Calculated properties

compound	symmetry	case	functional	result	experimental value
monoclinic GdMoO4Cl	#12	-	DFT-PBE	highest magnetic moment on any atom 6.82 Bohr magnetons; Js 0.00 T; energetic preference for ferromagnetism over the lowest-lying alternative ordering -1 meV per magnetic atom	-
TiS	R-3m	-	DFT-r2SCAN	formation energy per atom -1.48 eV atom⁻¹	TiS (P63/mmc): formation enthalpy -65 kcal/mol, or -1.41 eV/atom (298 K)
PbCuTeO4	Cc	-	r²SCAN+rVV10	calculated smallest direct band-gap energy Eg,dir 1.08 eV	-
triclinic RaLaCoMnO6	#2	-	r²SCAN+U	volume 12.6 Å³/atom	-
orthorhombic LiEuBi intermetallic	#62	-	r²SCAN+rVV10	volume 27.1 Å³/atom	-
rhombohedral Zn2P2S6	#148	-	r²SCANh	volume 20.8 Å³/atom	-
tetragonal lutetium gold telluride LuAuTe2	#113	-	r²SCAN+rVV10	theoretical density 9.52 g/cm³; energy above the convex hull of competing phases 62 meV atom⁻¹; cohesive energy 4.24 eV atom⁻¹	-
tetragonal TeOF2	#76	gap: HSE06, wavelength: 589, thickness: 500	r²SCAN+rVV10 with independent particles and HSE06's gap, at 589 nm	real part of the refractive index at 589 nm (provided the direct gap exceeds the photon energy) 1.85; birefringence at 589 nm (if below the direct band gap) 0.014	-
monoclinic barium arsenide BaAs3	#12	-	DFT-HSE06	calculated band gap Eg 0.00 eV	-
monoclinic silver copper chloride AgCuCl4	#14	-	DFT-HSE06	calculated smallest direct band-gap energy Eg,dir 0.34 eV	-
cubic double perovskite Sr2FeMoO6	-	-	DFT-PBE	highest magnetic moment on any atom 3.54 Bohr magnetons; Js 0.37 T; abs(P(EF)) 100 %; energetic preference for ferromagnetism over the lowest-lying alternative ordering 5 meV per magnetic atom	Sr2FeMoO6 (tetragonal double perovskite, I4/m): saturation magnetisation 0.251 T (room-temperature value implied)
tetragonal lead selenide PbSe	#129	-	DFT-PBE	theoretical density 7.87 g/cm³; energy above the convex hull of competing phases 172 meV atom⁻¹; cohesive energy 3.18 eV atom⁻¹	PbSe (Fm-3m): cohesive energy 523 kJ/mol (heats of formation); PbSe (clausthalite, cubic, Fm-3m): density 8.1 g/cm³ (single crystal)
monoclinic bismuth manganese gallium oxide Bi2MnGaO6	#8	-	r²SCAN+rVV10	net magnetic moment μ 0.40 μB/atom	-
hexagonal CuS	-	-	DFT-PBEsol	net magnetic moment μ 0.00 μB/atom	-
zircon (ZrSiO4)	-	-	r²SCAN+rVV10	volume 10.9 Å³/atom	volume 10.90 Å³/atom (diffraction)
rock-salt BaS	-	-	HSEsol	volume 31.9 Å³/atom	volume 32.58 Å³/atom (diffraction)